DFT results

According to r²SCAN, cubic inverse perovskite Ba3NSb (remark: doubtful: so small a gap may close between the k-points) has a calculated band gap of 0.1 eV.

According to PBEsol, ordered Ga1.5Al0.5O3 (space group Cm, #8) (-0.8% (001) biaxial strain) has a calculated band gap of 2.8 eV. When Ga1.5Al0.5O3 (alloy, monoclinic beta, C2/m) is measured, the band gap is 5.15 eV (film, XPS energy loss onset).

At the LDA level, rock-salt CsH shows a volume of 28 Å³/atom. When CsH (Fm-3m) is measured, the volume is 32.40 Å³/atom (diffraction).

At the r²SCAN level, RuSi2 (space group Fm-3m, #225) shows a density of states within about 0.2 eV of the Fermi level of 0.691 states/eV per atom and a mean Fermi velocity of 6.017 10⁵ m/s.

According to MACE-MPA-0 (machine-learned potential), Ba6GaN5 (space group P6_3/mcm, #193) has a lowest optical phonon at the zone centre (negative if imaginary) of 25.84 cm⁻¹.

At the mBJ level, TiSiO4 (space group Cmmm) shows a calculated band gap of 2.3 eV.

According to PBEsol, CrNiSTe (space group P3m1, #156) has a volume of 16 Å³/atom.

According to GW (G0W0 from PBEsol), ordered W0.5Mo0.5S1.5Se0.5 (space group P3m1, #156) (+2% (0001) biaxial strain) has a calculated band gap of 1.1 eV.

At the rVV10 level, Pb2FeTaO6 (space group Pmm2, #25) (remark: not the ground state) shows a density of 9.335 g/cm³, a mean distance to the nearest neighbour of 2.086 Å, a lattice constant a of 3.985 Å, a lattice constant b of 8.298 Å, a lattice constant c of 4.020 Å and a mean distance from the Fe site to its 5 nearest neighbours of 2.032 Å.

At the PBEsol level, NiAs-type SnCu (ε_[0001] = +0.75%, uniaxial) shows a volume of 18 Å³/atom. Measurements on unstrained SnCu (P63/mmc) find a volume of 19.33 Å³/atom (diffraction).

According to LAK, NaHTeO4 (space group P2_1/c, #14) (remark: doubtful: it includes the strain energy of another functional's geometry) has an energy of formation of -1.3 eV/atom.

At the rSCAN level, epsilon-TiH2 (space group I4/mmm, #139) (+0.8% (001) biaxial strain) shows a calculated band gap of 0.0 eV. Experiment gives unstrained TiH2 (Fm-3m) a band gap of 0 eV (metallic, no gap).

According to r²SCAN+rVV10, ordered CuGa0.5Al0.5O2 (space group P-3m1, #164) (remark: without LO-TO splitting) has a top optical phonon of 801 cm-1.

According to r²SCAN0, BaSrScTaO6 (space group F-43m, #216) has a calculated band gap of 5.8 eV.

According to PBE, Co2NiSi6 (space group Cmcm, #63) has a density of states within about 0.4 eV of the Fermi level of 0.257 states/eV per atom.

According to WC, a sheet of PtSTe (remark: doubtful) has a work function of 4.1 eV.

At the PBEsol level, matlockite-type BaFI (space group P4/nmm, #129) (uniaxially strained by +1.6% along [100], zero transverse strain) shows a mean electron mass of 0.47 m_e.

At the PBEsol level, double perovskite LiSr2ReO6 (space group Fm-3m, #225) (ε_[111] = +1%, uniaxial) (remark: doubtful) shows a hole mass (harmonic mean over directions) of 1.597 m_e.

According to LDA, Pb3Ge2Te5 (space group R-3m, #166) has a mean electron mass of 0.10 m_e.

According to SCAN, Li2BaTa2O7 (space group I4/mmm, #139) (ε_[110] = +1.5%, uniaxial) has a mean electron mass of 0.45 m_e.

At the LDA level, NbHfS4 (space group P-3m1, #164) shows a density of states within about 0.2 eV of the Fermi level of 0.400 states/eV per atom.

At the GLLB-SC level, a sheet of InSe (biaxial in-plane strain ε = +3%) shows a mean electron mass of 0.20 m_e.

At the PET-MAD-S 1.6 (machine-learned potential) level, Hf5CN4 (space group R-3m) (-1.5% uniaxial strain along [1-100]) shows a volume of 12 Å³/atom.

At the GW (G0W0 from PBE) level, ordered AlP0.5As0.25Sb0.25 (space group P-42m, #111) (ε_[110] = -3.6%, uniaxial) shows a calculated smallest direct gap of 0.799 eV.